Task: estimate the LDA result for Bi2O3 [P-3m1] (at 3 GPa).
Answer: volume per atom 14.7 Å^3/atom
In the lab, Bi2O3 (P-421c) at ambient pressure shows a volume of 16.88 Å³/atom (diffraction).

Q: What does GGA-PBEsol give for Ru2Nb2CN3 [I4/mmm] (at 10 GPa)?
A: The N(E) within ~0.2 eV of EF is 0.606 states/eV per atom.

Task: estimate the WC result for NiAs-type BeTe [P63/mmc, no. 194].
Answer: N(E) within ~0.2 eV of EF 0.152 states/eV per atom and average Fermi velocity 5.815 10⁵ m/s

Q: What does GGA-PBEsol give for RuCo3Si8 [C2/m, no. 12] (P = 6 GPa)?
A: The volume per atom is 12.7 Å^3/atom.